crystal & symmetry & case & lab value & theory & remark & result \\
\hline
GaS & R-3m & -1.2% uniaxial strain along [11-20] & unstrained GaS (P63/mmc): volume 21.57 Å³/atom (diffraction) & rev-vdW-DF2 & - & volume 21.7 Å³ per atom \\
orthorhombic Nb₂VNi & Ama2, orthorhombic & +1.6% uniaxial strain parallel to [010] & - & r2SCAN & - & density of states within about 0.2 eV of the Fermi level 1.289 states/eV per atom; energy relative to the unstrained cell 2.500 meV/atom; uniaxial stress, positive in tension 3.211 GPa \\
SiPd2 & I4/mmm & - & SiPd2 (P-62m): volume 13.94 Å³/atom (diffraction) & SCAN+rVV10 & - & volume 13.7 Å³ per atom \\
monoclinic ordered HgS₀.₆Se₀.₄ & Cm, monoclinic & lattice fixed to that of Cd₅S₃Se₂ & - & r2SCAN & - & mean distance to the nearest neighbour 2.563 Å; mean distance from the Hg site to its 4 nearest neighbours 2.592 Å \\
monoclinic C₁₂H₈AgN₅O₃ & C2, monoclinic & pressure: 4 GPa & - & HSE06+D3(BJ) & doubtful & hole mass (harmonic mean over directions) 3.975 m_e \\
monoclinic La₂Hf₂O₇ & P2₁, monoclinic & - & - & PBEsol & - & lowest optical phonon at the zone centre (negative if imaginary) 40.24 cm⁻¹; mean electronic relative permittivity 4.727; long-wavelength refractive index (mean over directions) 2.174 \\
rhombohedral ordered GeS₀.₄Se₀.₄Te₀.₂ & R3m, rhombohedral & - & - & r2SCAN & - & density 5.054 g/cm³; mean distance to the nearest neighbour 2.620 Å; lattice constant a 3.914 Å; lattice constant c 52.97 Å; mean distance from the Ge site to its 6 nearest neighbours 2.891 Å \\
monoclinic ordered BaCoRhAs₁.₅P₀.₅ & C2, monoclinic & pressure: 4.5 GPa & - & PBEsol & - & density of states within about 0.2 eV of the Fermi level 0.738 states/eV per atom \\
orthorhombic PbSiGe₂ & Amm2, orthorhombic & -0.8% uniaxial strain parallel to [100] & - & HSE06 & - & calculated band gap 0.00 eV \\
K4ThO4 & C2/m & - & - & SCAN & doubtful & hole mass (harmonic mean over directions) 3.320 m_e \\
orthorhombic CoPtAgCu & Pmm2, orthorhombic & - & - & SevenNet-0 (machine-learned potential) & - & volume 14.3 Å³ per atom \\
tetragonal LuAgS₂ & I4₁md, tetragonal & pressure: 1.5 GPa & - & PBEsol & - & volume 19.9 Å³ per atom \\
orthorhombic ordered Ga₀.₂₅Al₀.₇₅P & Pmm2, orthorhombic & +1.5% (100) biaxial strain & - & GW (G0W0 from r2SCAN) & - & calculated smallest direct gap 2.397 eV \\
trigonal MgAl₂TiO₆ & P3̄m1, trigonal & lattice fixed to that of MgAl₂ZrO₆ & - & r2SCAN & - & calculated band gap 0.41 eV \\
MnFeIr2Co2Ga2 & P-4m2 & - & - & PBEsol+DMFT & - & largest lasting moment of a d shell in the paramagnet 3.587 μB; largest instantaneous moment of a d shell 3.751 μB \\
GaAlSe3 & Cmc21 & -1.2% biaxial strain in the (010) plane & - & rev-vdW-DF2 & - & calculated band gap 1.73 eV \\